Simulation summary

With DFT-LDA, we obtain for SnBi2Sb2Te7 [P3m1] (+1.6% biaxial strain in the (0001) plane) (remark: doubtful: the gap is so narrow that the bands may be crossed or inverted) a calculated minimum vertical band gap of 0.062 eV.
With HSE, we obtain for HgTe [P3221] (+2.25% biaxial strain in the (0001) plane) a calculated minimum vertical band gap of 0.835 eV. When unstrained HgTe (F-43m) is measured, the band gap is 0.0 eV (300 K).
Calculations on HfSn2SiO8 [Pmmm] ((001) plane strained biaxially by +2%) with HSE06@PBE yield a calculated minimum vertical band gap of 3.201 eV.
With SCAN, we obtain for β-Si3N4 [P63/m] ((11-20) plane strained biaxially by +2.25%) a calculated minimum vertical band gap of 4.802 eV. Experiment gives unstrained Si3N4 (Fd-3m) a band gap of 4.85 eV (powder, soft X-ray emission and absorption).
With HSE06@PBE, we obtain for Mg2CdZnSe4 [Pm] a calculated minimum vertical band gap of 2.356 eV.
With GGA-PBEsol, we obtain for a 2D slab of Hf2TeSeS2 a calculated minimum vertical band gap of 0.483 eV.
Calculations on Ta3SbN4O4 [Cm] with r²SCAN yield a calculated minimum vertical band gap of 2.840 eV.
Calculations on Ba2STe [R-3m] ((0001) biaxial strain, ε∥ = +1.5%, ε⊥ = 0) with GGA-PBEsol yield a calculated minimum vertical band gap of 1.838 eV.
With GGA-PBEsol, we obtain for Pb2ZrSnO6 [Amm2] (with the lattice vectors of Pb2TiSnO6) a calculated minimum vertical band gap of 2.342 eV.
With HSE03, we obtain for Cd2BVO6 [R3] a calculated minimum vertical band gap of 3.784 eV.
Calculations on Ba2SrTi3O9 [Cm] (-0.5% biaxial strain in the (001) plane) with PBE+U (remark: doubtful) yield a calculated minimum vertical band gap of 2.304 eV.
Calculations on In2Ga3P2As3 [Imm2] (-4.5% uniaxial deformation along [001], cell otherwise fixed) with DFT-LDA yield a calculated minimum vertical band gap of 0.432 eV.
With HSE06@PBE, we obtain for NaCl-type CsF ((001) plane strained biaxially by +4.5%) a calculated minimum vertical band gap of 7.438 eV.
Calculations on Y3LuO6 [R3] (+3.6% biaxial strain in the (0001) plane, other dimensions held) with HSE06@PBE yield a calculated minimum vertical band gap of 5.623 eV.
Calculations on LiAgIn2Se4 [I-4] with PBE0@PBE yield a calculated minimum vertical band gap of 2.377 eV.
Calculations on tetragonal YOCl with HSE06@PBE yield a calculated minimum vertical band gap of 6.705 eV.
With GGA-PBEsol, we obtain for In2AlGaO6 [Cm] ((001) plane strained biaxially by +0.8%) a calculated minimum vertical band gap of 1.824 eV.
Calculations on RbAsF6 [R-3] with GGA-PBE yield a calculated minimum vertical band gap of 5.797 eV.
Calculations on Zn6WTeN8 [Pm] with GGA-PBEsol yield a calculated minimum vertical band gap of 1.342 eV.
Calculations on a sheet of GeS (-3% biaxial strain in its plane) with HSE06@PBE yield a calculated minimum vertical band gap of 2.358 eV.
With PBE0@PBE, we obtain for GaAlAs2 [Cm] ((001) biaxial strain, ε∥ = +2%, ε⊥ = 0) a calculated minimum vertical band gap of 1.939 eV.
With GW (G0W0 from PBEsol), we obtain for GeSiC2 [P-6m2] a calculated minimum vertical band gap of 2.237 eV.
Calculations on W2MoO9 [Cmmm] with HSE06@PBE yield a calculated minimum vertical band gap of 2.578 eV.
With GGA-PBEsol, we obtain for Sc2BiAlO6 [P-6m2] a calculated minimum vertical band gap of 2.062 eV.